| compound | space group | case | method | volume [Å³/atom] | experiment |
|---|---|---|---|---|---|
| platinum dialuminide | P-3m1 | - | revPBE | 16 | PtAl2 (Fm-3m): volume = 17.20 Å³/atom (diffraction) |
| TaWAl₆ | P4/mmm | - | PET-OMAD-S (machine-learned potential) | 15 | - |
| AlB2-type niobium diboride | - | - | PBEsol | 9 | - |
| La₂TiGaO₆ | P4/mmm | at 20 GPa | PBEsol | 11 | - |
| K₅AgTe₃ | P-62m | at 2 GPa | PBEsol | 36 | - |
| Mn₃PtN | R-3m | +2% biaxial strain in the (10-10) plane | PBEsol | 11 | unstrained Mn3PtN (Pm-3m): volume = 12.53 Å³/atom (diffraction) |
| daubréelite (iron chromium sulfide) | - | at 4 GPa | PBE | 17 | FeCr2S4 (Fd-3m) at ambient pressure: volume = 17.85 Å³/atom (diffraction) |
| SiC | P-6m2 | - | rev-vdW-DF2 | 14 | SiC (24-layer polytype, R3m): volume = 10.37 Å³/atom (diffraction) |
| ordered In₀.₅Al₀.₂₅Ga₀.₂₅N | Pm | - | PBE | 13 | - |
| YGaAl2O6 | R32 | +2% biaxial strain in the (0001) plane | SevenNet-l3i5 (machine-learned potential) | 11 | - |
| MnZnS₂ | Cm | -0.5% biaxial strain in the (001) plane | PET-OMat-S (machine-learned potential) | 21 | - |
| Sc3GaC | Pm-3m | - | PET-OMAD-S (machine-learned potential) | 17 | - |
| Cu₂SnO₄ | Fd-3m | - | SevenNet-l3i5 (machine-learned potential) | 12 | - |
| ordered GeS₀.₁₂₅Se₀.₈₇₅ | Cm | -1.5% uniaxial strain along [010] | rev-vdW-DF2 | 23 | - |
| SiWO₅ | Pm | +0.5% biaxial strain in the (001) plane | PBEsol | 14 | - |
| HfZr2N3 | P21/m | - | PBE | 12 | - |
| Sn2Ge2SSe7 | Cm | +2% uniaxial strain along [001] | PET-MAD-S 1.6+D3(BJ) (machine-learned potential) | 24 | - |
| CoNiSi₄ | Fd-3m | - | r2SCAN | 13 | - |
| ordered In₀.₇₅Ga₀.₂₅N | P3m1 | - | SevenNet-l3i5+D3(BJ) (machine-learned potential) | 15 | - |
| Nb₃AsP₂ | Cm | Cm order with 42% unlike pairs | PBE | 17 | - |
| Cs2CuSbF6 | P4/mmm | - | PBEsol | 19 | - |
| PtGe3Se3Te | P4/mmm | -1% uniaxial strain along [110] | r2SCAN | 21 | - |
| MgY₂S₄ | P-6m2 | - | LDA | 27 | - |
| ordered PbHf₀.₅Zr₀.₅O₃ | I4mm | - | r2SCAN | 14 | - |
| ordered CdS₀.₂Se₀.₆Te₀.₂ | Imm2 | - | PET-OMat-S (machine-learned potential) | 30 | - |
| NbSiC2 | P3m1 | +2.4% uniaxial strain along [0001] | PBEsol | 12 | - |
| CoNi₃Si₄ | R3 | -0.5% biaxial strain in the (0001) plane | PBEsol | 11 | - |
| HgZnS2 | P3m1 | +2% uniaxial strain along [11-20] | PBE | 24 | - |
| Sr₂NbTiO₆ | P4/mmm | +1% biaxial strain in the (001) plane | PET-OMat-S (machine-learned potential) | 13 | - |
| TaWCr2P4 | Amm2 | - | rev-vdW-DF2 | 14 | - |
| PbZnSSe | P4/mmm | at 6 GPa | PBEsol | 21 | - |
| ordered Ge₁.₅Si₁.₅N₄ | R-3m | - | SevenNet-0 (machine-learned potential) | 9 | - |